First-principles data

GGA-PBEsol run on trigonal Pt₃Ni₄Ge₃Si [P3m1], (0001) plane strained biaxially by -0.8% finished: density of states within about 0.4 eV of the Fermi energy = 0.435 states/eV per atom, elastic strain energy = 0.963 meV atom⁻¹, mean in-plane stress σ_∥ (positive = tensile) = -1.324 GPa
AM05 run on tetragonal MnPd₂Sb (manganese palladium antimonide) [P4/mmm], ↑↓↑↓ spin stacking of (001) planes finished: density of states within about 0.4 eV of the Fermi energy = 0.508 states/eV per atom, highest spin magnetic moment among all atomic sites = 3.720 μ_B; vs observed: MnPd2Sb (Fm-3m): ordered moment = 4.4 μB (for Mn, magnetic and neutron diffraction study)
GGA-PBE run on cubic ScTaC₂ (scandium tantalum carbide) [Fd3̄m] finished: density of states within about 0.4 eV of the Fermi energy = 0.153 states/eV per atom
GGA-PBEsol run on monoclinic Ga₂NAs [Cm] finished: density of states within about 0.4 eV of the Fermi energy = 0.087 states/eV per atom
GGA-PBE run on cubic intermetallic Sr₄Bi₃ [I4̄3d], uniaxially strained by +1.2% along [111] (remark: doubtful) finished: density of states within about 0.4 eV of the Fermi energy = 0.556 states/eV per atom
DFT-LDA run on B2 MgAg [Pm-3m], on the lattice of MgMn finished: density of states within about 0.4 eV of the Fermi energy = 0.257 states/eV per atom
GGA-PBE run on monoclinic W₂SnMoSe₄Te₄ [Cm], biaxially strained by +2% in the (100) plane, cell otherwise fixed finished: density of states within about 0.4 eV of the Fermi energy = 0.252 states/eV per atom
rev-vdW-DF2 run on Ti2Mo2SeTe7 [P3m1] finished: density of states within about 0.4 eV of the Fermi energy = 0.465 states/eV per atom
GGA-PBE run on trigonal Ge₇C [P3m1], [0001], [11̄00] shear strain component = +3% (remark: doubtful) finished: density of states within about 0.4 eV of the Fermi energy = 0.121 states/eV per atom
r²SCAN run on monoclinic TaNb₂N₃ (tantalum niobium nitride) [C2/m] finished: density of states within about 0.4 eV of the Fermi energy = 0.166 states/eV per atom
r²SCAN run on trigonal NaLiMg₂Pd₂H₆ [P3̄m1] finished: density of states within about 0.4 eV of the Fermi energy = 0.098 states/eV per atom
revPBE run on tetragonal PbSiGe₂ [P4̄m2], uniaxially strained by -1% along [110] finished: density of states within about 0.4 eV of the Fermi energy = 0.114 states/eV per atom